{"compound": "YScInN3", "space_group": "C2/m, no. 12", "system": "+2.25% [010]/[001] shear strain", "method": "SevenNet-0 (machine-learned potential)", "energy relative to the unstrained cell [meV/atom]": 1.836, "shear stress [GPa]": 1.985}
{"compound": "ordered Ga0.125Al0.875N", "space_group": "P3m1, no. 156", "system": "4.5 GPa", "method": "GGA-PBE", "change in volume [%]": -2.224}
{"compound": "NiCr2Mn2Ge4", "space_group": "Cmce, no. 64", "method": "GGA-PBE", "net moment [μB per atom]": 1.11}
{"compound": "CoPt2Ni2Si4", "space_group": "P3m1, no. 156", "method": "SevenNet-0 (machine-learned potential)", "energy of formation [eV per atom]": -0.41}
{"compound": "ordered Ba0.5Sr0.5TiO3", "space_group": "Fm-3m, no. 225", "method": "LAK", "mean electron mass [electron masses]": 0.64}
{"compound": "Si3GeSn2", "space_group": "F222, no. 22", "method": "MACE-MPA-0 (machine-learned potential)", "lowest optical phonon at the zone centre (negative if imaginary) [cm⁻¹]": 35.42}
{"compound": "TaMoSe4", "system": "sheet, -1.5% uniaxial strain in its plane, at right angles to a shortest lattice vector", "method": "PET-MAD-S 1.6 (machine-learned potential)", "lowest optical phonon at the zone centre (negative if imaginary) [cm⁻¹]": 90.13}
{"compound": "BaTi2SnO6", "space_group": "Fm-3m, no. 225", "method": "GGA-PBEsol", "mean electron mass [electron masses]": 0.59}
{"compound": "NaLi2", "space_group": "Fd-3m, no. 227", "system": "2.5 GPa", "method": "PET-OMat-S (machine-learned potential)", "lowest optical phonon at the zone centre (negative if imaginary) [cm⁻¹]": 36.92}
{"compound": "rock-salt columbium carbide", "space_group": "Fm-3m, no. 225", "lab value": "shear modulus = 188 GPa (B1, 300 K), Young's modulus = 580 GPa, C11 = 620 GPa (rock salt, single crystal), C12 = 200 GPa (rock salt, single crystal)", "method": "GGA-PBEsol", "density of states within about 0.2 eV of the Fermi level [states/eV per atom]": 0.358, "mean Fermi velocity [10⁵ m/s]": 8.242, "shear modulus (Hill average) [GPa]": 217.0, "Young's modulus (Hill average) [GPa]": 531.7, "elastic constant C11 [GPa]": 720.4, "elastic constant C12 [GPa]": 123.2}
{"compound": "ordered Cd0.5Hg0.5S0.5Se0.5", "space_group": "P3m1, no. 156", "system": "ε_[0001] = -0.8%, uniaxial", "method": "MACE-MPA-0 (machine-learned potential)", "energy relative to the unstrained cell [meV/atom]": 0.344, "uniaxial stress, positive in tension [GPa]": -0.477}
{"compound": "AlB3N4", "space_group": "Imm2", "method": "r²SCAN+D3(BJ)", "volume [Å³ per atom]": 10.3}
{"compound": "alpha-cobalt metal", "space_group": "P63/mmc, no. 194", "lab value": "C12 = 165 GPa (hcp, single crystal, 298 K, adiabatic), C13 = 103 GPa (hexagonal, single crystal, 298 K, adiabatic), C33 = 358.1 GPa (hcp, single crystal, 298 K, adiabatic), C44 = 75 GPa (hexagonal, single crystal), ordered moment = 1.71 μB (powder, for Co), Poisson's ratio = 0.31 (hexagonal)", "method": "GGA-PBEsol", "elastic constant C12 [GPa]": 195.1, "elastic constant C13 [GPa]": 133.6, "elastic constant C33 [GPa]": 470.8, "elastic constant C44 [GPa]": 111.1, "largest spin moment on one atom [μB]": 1.552, "Poisson's ratio (Hill average)": 0.291}
{"compound": "Zr5C2N3", "space_group": "R-3m, no. 166", "system": "-0.75% isotropic strain within the (0001) plane", "method": "GGA-PBE", "volume [Å³ per atom]": 12.4}
{"compound": "RuRh", "space_group": "Pm-3m", "method": "SCAN", "remark": "doubtful", "energy of formation [eV per atom]": 0.50}
{"compound": "CsSnClI2", "space_group": "Pmmm, no. 47", "system": "ε_[010] = -1.5%, uniaxial", "method": "GW (G0W0@PBE)", "calculated smallest direct gap [eV]": 2.670}
{"compound": "HfZrMo2O8", "space_group": "P2/m", "method": "r²SCAN", "largest spin moment on one atom [μB]": 1.279}
{"compound": "BiBa2NbO6", "space_group": "P4/mmm, no. 123", "method": "GGA-PBEsol", "density [g/cm³]": 7.135, "mean distance to the nearest neighbour [Å]": 2.246, "lattice constant a [Å]": 4.279, "lattice constant c [Å]": 8.547, "mean distance from the Bi site to its 6 nearest neighbours [Å]": 2.213}
{"compound": "ordered FeW0.5Mo0.5O4", "space_group": "P2, no. 3", "system": "(010) in-plane biaxial strain of +1.6%, no out-of-plane cell relaxation", "method": "PET-OMat-S (machine-learned potential)", "energy relative to the unstrained cell [meV/atom]": 5.556, "mean in-plane stress, positive in tension [GPa]": 4.538}
{"compound": "C3Si5", "space_group": "Pm, no. 6", "method": "DFT-LDA", "remark": "doubtful: it includes the strain energy of another functional's geometry", "energy of formation [eV per atom]": 0.27}
{"compound": "B1 rubidium chloride", "lab value": "RbCl (Fm-3m): highest zone-centre phonon = 118 cm⁻¹ (film, far-infrared transmission)", "method": "r²SCAN+D3(BJ)", "remark": "without LO-TO splitting", "top optical phonon [cm⁻¹]": 126}
{"compound": "MgYAuPb", "space_group": "F-43m, no. 216", "system": "(001) in-plane biaxial strain of +2%, no out-of-plane cell relaxation", "method": "GGA-PBE", "remark": "without LO-TO splitting", "top optical phonon [cm⁻¹]": 155}
{"compound": "ordered Hg0.125Zn0.875Se0.125Te0.875", "space_group": "Pm, no. 6", "method": "rSCAN", "remark": "doubtful: it includes the strain energy of another functional's geometry", "energy of formation [eV per atom]": -0.53}
{"compound": "Ba2HgH6", "space_group": "I4/mmm, no. 139", "method": "LAK", "calculated smallest direct gap [eV]": 2.058}